First-principles data

In2GaAl3P6 (P-4m2)
functional: HSE06
calculated energy band gap: 2.27 eV

AuPtTi2 (P4/mmm, no. 123)
functional: LDA (VWN)
calculated energy band gap: 0.00 eV

BiF4O4P3 (P1, no. 1)
functional: DD-PBE0+SOC
calculated energy band gap: 4.88 eV

GeHf (P6_3/mmc, no. 194)
functional: HSE06
calculated energy band gap: 0.00 eV
expt.: GeHf (Pnma): band gap 0 eV (metallic, no gap)

Sc2HfInC (P4/mmm), +1.5% uniaxial strain along [110], other dimensions held
functional: r2SCAN
calculated energy band gap: 0.00 eV

Pb3SSnTe3 (R3m, no. 160), ε = +2% along [0001], all other strain components zero
functional: HSE06
calculated energy band gap: 0.84 eV

MnO6SeSr2 (I4/m, no. 87), with the lattice vectors of Sr2MnTeO6
functional: r2SCAN
remark: doubtful: the gap is so narrow that the bands may be crossed or inverted
calculated energy band gap: 0.05 eV

MoN (P6_3/mmc, no. 194), ε_[0001] = -0.5%, uniaxial
functional: PBEsol+DMFT
calculated energy band gap: 0.00 eV
expt.: unstrained MoN (phase not stated): band gap 0 eV (a metal, no gap)

InLi3Mn4Sn4 (I4mm, no. 107)
functional: HSE12s
calculated energy band gap: 0.00 eV

SrZn2AlSi (I4mm)
functional: HSE12s
calculated energy band gap: 0.00 eV

inverse Heusler CoFe2Ge
functional: HSE06
calculated energy band gap: 0.00 eV

AlGaIn2P4 (Cm, no. 8), (100) biaxial strain, ε∥ = -3.6%, ε⊥ = 0
functional: r2SCAN
calculated energy band gap: 1.35 eV
expt.: unstrained Al0.25Ga0.25In0.5P (alloy, F-43m): band gap 2.25 eV (disordered alloy, at direct-indirect crossover composition)

CdLi2Se2SnTe2 (Fmm2, no. 42)
functional: HISS
calculated energy band gap: 1.81 eV

CGeSi2 (I-42d, no. 122), (001) biaxial strain, ε∥ = -2.25%, ε⊥ = 0
functional: HSE06
calculated energy band gap: 1.26 eV

Cd2MgO5Zn2 (R3m, no. 160), biaxial ε∥ = -1%, (10-10) plane
functional: HSE06
calculated energy band gap: 1.78 eV

AlMoZn2 (P4/mmm, no. 123)
functional: PBEsol
calculated energy band gap: 0.00 eV

GaInP2 (P3m1, no. 156), P = 1 GPa
functional: SCAN
calculated energy band gap: 1.09 eV
expt.: Ga0.5In0.5P (alloy, F-43m) at ambient pressure: band gap 1.98 eV

GaP (P4_2/mnm, no. 136)
functional: LDA
calculated energy band gap: 0.98 eV
expt.: GaP (phase not stated): band gap 2.24 eV (indirect, approximate)

GaGeRu (F-43m, no. 216)
functional: vdW-DF3-opt2
calculated energy band gap: 0.00 eV

AlAsGa4N4 (I-4m2, no. 119), P = 20 GPa
functional: HSE06
calculated energy band gap: 0.00 eV

BaAg2SnS2Se2 (C2), +2% biaxial strain in the (001) plane, other dimensions held
functional: HSE06
calculated energy band gap: 1.29 eV

C4SiTi2V (P3m1, no. 156), ε = -1.5% along [11-20], all other strain components zero
functional: r2SCAN
calculated energy band gap: 0.00 eV

half-Heusler GaPtTa, ε_[110] = -2%, uniaxial
functional: r2SCAN
calculated energy band gap: 1.02 eV

GeIrRu (P-62m, no. 189)
functional: r2SCAN
calculated energy band gap: 0.00 eV